Task: estimate the r2SCAN result for CoNi₄Zn₅ (P4/mmm).
Answer: mean atomic volume 11.7 Å3/atom

Q: What does r2SCAN give for Y5Ge2Sb (I4/mcm)?
A: The slope of ln(magnetic moment) vs. ln(volume) is -0.17 and the bulk modulus under hydrostatic loading is 65.3 GPa.

Task: estimate the r2SCAN result for TmNiGa₄ (Cmcm).
Answer: CIELAB lightness 82, redness (a*) 0.00, CIELAB b* 0.00 and chroma (C*_ab) 1

Q: What does r2SCAN+rVV10 shifted to the HSE06 gap give for KMnPuS₃ (Cmcm)?
A: The theoretical absorption onset relative to the band gap is 0.01 eV, the photon energy hν at the 10 per micron onset of direct absorption is 3.35 eV, the coefficient of direct absorption for 589 nm light is 0.00 per μm and the ideal solar cell efficiency for a 0.5 μm thick absorber with direct absorption only is 9.2 %.

Q: What does r2SCAN give for Ti₄MoMn₅ (P4/mmm)?
A: The worst-axis resistivity scaling figure of merit ρ_0 × λ is 50.0 ×10⁻¹⁶ Ω m².

Q: What does r2SCAN+rVV10 give for C₉H₁₀Br₂N₂O₃ (P1̄)?
A: The density-of-states mass of conduction electrons is 9.4 m₀, the CB effective density of states at room temperature is 7.2e+20 cm^-3, the E_CB2 − E_CB1 is 0.03 eV, the effective mass (holes) is 12 m₀, the hole DOS mass m_dh is 9.2 m₀ and the hole effective density of states (Nv) at room temperature is 7e+20 cm^-3.

Task: estimate the r2SCAN+rVV10 result for RbCaNdCl₆ (P3̄1c).
Answer: E(VB) − E(VB−1) 0.00 eV

Task: estimate the r2SCAN+rVV10 result for C₁₄H₁₉BO₄ (P2₁).
Answer: density-of-states mass of conduction electrons 11 m₀, CB effective density of states at room temperature 9.4e+20 cm^-3, E_CB2 − E_CB1 0.00 eV, effective mass (holes) 43 m₀, hole DOS mass m_dh 22 m₀ and hole effective density of states (Nv) at room temperature 2.5e+21 cm^-3

Task: estimate the r2SCAN result for HfTa₅C₆ (C2/m).
Answer: 44 component of the elastic stiffness tensor in Voigt notation 256 GPa, 55 component of the elastic stiffness tensor in Voigt notation 259 GPa, 66 component of the elastic stiffness tensor in Voigt notation 221 GPa, 15 component of the elastic stiffness tensor in Voigt notation -47.2 GPa, 25 component of the elastic stiffness tensor in Voigt notation 44.9 GPa and 35 component of the elastic stiffness tensor in Voigt notation 2.0 GPa

Q: What does r2SCAN give for Ti₄AgZn₅ (P4/mmm)?
A: The minimum titanium–zinc bond distance d_min is 2.77 Å and the minimum silver–zinc bond distance d_min is 2.78 Å.

Task: estimate the r2SCAN result for SrTi₂O₅ (C2).
Answer: B/G ratio 2.10, v_l 7.07 km s⁻¹, shear wave velocity 3.82 km s⁻¹, average sound speed v_avg 4.26 km s⁻¹, θ_D 550 K and κ_min 1.5 W/mK

Task: estimate the r2SCAN result for La₉InSn₂ (P4/mmm).
Answer: La 5d electron count per atom (filled states) 2.3, centre of gravity of the occupied La 5d states with respect to the Fermi energy -1.17 eV, La 4f electron count per atom (filled states) 0.1, centre of gravity of the occupied La 4f states with respect to the Fermi energy -0.85 eV, In 5s electron count per atom (filled states) 1.2 and centre of gravity of the occupied In 5s states with respect to the Fermi energy -5.20 eV

Q: What does r2SCAN give for Cu₃Ag (P4/nmm)?
A: The ε_2 at 3 eV excluding the intraband (Drude) term is 5.8 and the ε_2 at 5 eV excluding the intraband (Drude) term is 5.6.

Q: What does r2SCAN give for Ba2CuIO6 (I4/mmm)?
A: The magnetisation μ_0M is 0.009 T and the spin polarization ratio at the Fermi level is -80 %.

Q: What does r2SCAN give for Li₃PmHo₂S₆ (C2/m) (remark: 4f levels left out)?
A: The E_above_hull is 4 meV atom⁻¹ and the ρ is 4.60 g/cm3.

Task: estimate the r2SCAN+rVV10 result for VSe₄Br (C2/c).
Answer: enthalpy of formation -0.48 eV per atom

Task: estimate the r2SCAN result for Y₂Ni₂Si₃ (Cmcm).
Answer: mean Bader atomic volume of yttrium 14.4 Å3, mean Bader atomic volume of nickel 14.3 Å3 and mean Bader atomic volume of silicon 19.3 Å3

Task: estimate the r2SCAN+rVV10 result for Na₃Sr₂YbBi₃ (Amm2).
Answer: average Bader charge of Na 0.77 e, average Bader charge of Sr 1.36 e, average Bader charge of Yb 1.28 e and average Bader charge of Bi -2.10 e

Q: What does r2SCAN+U+rVV10 give for NiSnCl₆ (P3̄1c)?
A: The electron effective mass in the ab plane is 2.2 m₀ and the electron mass parallel to the c-axis is 1.6 m₀.

In experiments on AgAsS2 (trechmannite, R-3), the refractive index is 2.6 (single crystal, at 589 nm, in the basal plane).
Q: What does r2SCAN+rVV10 shifted to the HSE06 gap give for AgAsS2 (P21/c)?
A: The RI at 589 nm (44° from the c axis) is 2.66, the refractive index at 589 nm in a direction 38° from the a axis is 3.00 and the refractive index along the b axis at 589 nm is 3.05.

Task: estimate the r2SCAN+rVV10 result for La₈Sb₃Te₄S (R3̄m).
Answer: worst-axis resistivity scaling figure of merit ρ_0 × λ 30.8 ×10⁻¹⁶ Ω m²

Task: estimate the r2SCAN result for SrBeGeO₄ (I4̄).
Answer: electric field gradient V_zz at O 8.61 ×10²¹ V/m², asymmetry parameter of the electric field gradient at O 0.12, absolute value of the nuclear quadrupole coupling constant of oxygen 5.33 MHz and highest O NQR frequency 1.59 MHz

Q: What does r2SCAN give for MnGa2Se2S2 (C2)?
A: The mean atomic volume is 23.5 Å3/atom.

Task: estimate the r2SCAN+rVV10 result for AuZnBi (R-3m).
Answer: plasma frequency ω_p 7.53 eV, root mean square (RMS) electron velocity on the Fermi surface 11.2 ×10⁵ m/s, resistivity–mean free path product (ρλ) 10.1 ×10⁻¹⁶ Ω m², lowest free-carrier plasma energy 6.27 eV, ω_p,max 8.09 eV and figure of merit ρλ along the optimal transport axis 8.94 ×10⁻¹⁶ Ω m²

Task: estimate the r2SCAN+rVV10 result for K₃Cu₃Nb₂S₈ (C2/c).
Answer: minimum niobium–sulfur bond distance d_min 2.27 Å, minimum copper–sulfur bond distance d_min 2.31 Å and minimum potassium–sulfur bond distance d_min 3.16 Å

Task: estimate the r2SCAN+U+rVV10 shifted to the HSE06 gap result for TlCaTiCl₆ (C2/c).
Answer: long-wavelength refractive index 1.80, electronic dielectric constant 3.24, refractive index n (λ = 589 nm) 1.85, birefringence in the long-wavelength limit 0.016, optical anisotropy Δn (589 nm) 0.020 and photon energy hν at the 1 per micron onset of direct absorption 2.78 eV

Q: What does r2SCAN+rVV10 give for K₂NpSbTe₄ (P2/m)?
A: The density-of-states mass of conduction electrons is 0.34 m₀, the CB effective density of states at room temperature is 5.1e+18 cm^-3, the energy separation to the next conduction band of the same spin is 0.14 eV, the effective mass (holes) is 4.9 m₀, the hole DOS mass m_dh is 3.4 m₀ and the hole effective density of states (Nv) at room temperature is 1.6e+20 cm^-3.

Q: What does HSE06 give for double perovskite La₂CoPtO₆?
A: The theoretical band gap E_g is 3.27 eV.

Task: estimate the r2SCAN result for Y₃TaPd₁₂ (P4/mmm).
Answer: electric field gradient V_zz at Ta -5.98 ×10²¹ V/m², asymmetry parameter of the electric field gradient at Ta 0.00, absolute value of the nuclear quadrupole coupling constant of tantalum 459 MHz and highest Ta NQR frequency 98.3 MHz

Task: estimate the r2SCAN result for V₄NiPt₅ (P4/mmm).
Answer: modulus of the V atomic spin moment with SO coupling 0.88 Bohr magnetons, modulus of the Ni atomic spin moment with SO coupling 0.63 Bohr magnetons and net spin magnetisation including spin-orbit coupling 0.70 μB per formula unit

Q: What does r2SCAN+rVV10 give for Sn₃WO₆ (C2/c)?
A: The effective hole mass parallel to b is 3.3 m₀, the m_h at 20° to the (001) plane normal is 3.3 m₀ and the effective hole mass along a direction 20° from the a axis is 14 m₀.

In experiments on Bi2HgS4 (C2/m), the band gap is 1.41 eV (powder, diffuse reflectance).
Task: estimate the HSE06 result for grumiplucite (Bi2HgS4) (C2/m).
Answer: theoretical smallest direct gap 1.70 eV, bandgap calculated with spin–orbit coupling (SOC) 1.34 eV and theoretical minimum direct band gap with spin-orbit coupling 1.34 eV